Calculated properties

At the r2SCAN+D4 level, CPNCl2 (space group No. 11) shows a volume of 24.0 Å³ per atom.
At the DFT (r2SCAN) level, Cs3CuBr2F3 (space group No. 2) shows a volume of 30.9 Å³ per atom.
According to hybrid DFT (HSE06), LiGaBO3 (space group P-1) has a volume of 11.7 Å³ per atom.
At the r2SCAN+rVV10 level, GdBiI5Br (space group No. 2) shows a volume of 41.9 Å³ per atom.
At the DFT (r2SCAN) level, Ir2Si (space group No. 62) shows a volume of 13.4 Å³ per atom.
At the DFT (r2SCAN) level, Nb2Pb15Se3 (space group No. 187) shows a volume of 28.6 Å³ per atom.
According to DFT (PBE), LiRu2Si2 (space group No. 139) has a volume of 15.9 Å³ per atom.
At the DFT (r2SCAN) level, KTaWO6 (space group No. 146) (NSP calculation) shows a volume of 16.8 Å³ per atom.
At the DFT (r2SCAN) level, cesium tetrafluoroaluminate (CsAlF4) (space group No. 189) shows a volume of 16.0 Å³ per atom. Experiment gives it a volume of 16.12 Å³/atom (diffraction).
At the DFT (r2SCAN) level, La2Pd3Al5 (space group No. 72) shows a volume of 19.9 Å³ per atom.
According to r2SCAN+U, Li2FeO4 (space group No. 122) has a volume of 11.4 Å³ per atom.
At the DFT (r2SCAN) level, MgCr2Be3 (space group P63/mmc) shows a volume of 11.8 Å³ per atom.
According to DFT (r2SCAN), Hf4B2O (space group No. 166) has a volume of 14.1 Å³ per atom.
At the DFT (r2SCAN) level, Sr2GaAsO6 (space group No. 225) shows a volume of 11.2 Å³ per atom.
At the r2SCAN+rVV10 level, MnS2O7 (space group No. 5) shows a volume of 12.7 Å³ per atom.
At the r2SCAN+rVV10 level, AgI3 (space group No. 166) shows a volume of 38.2 Å³ per atom.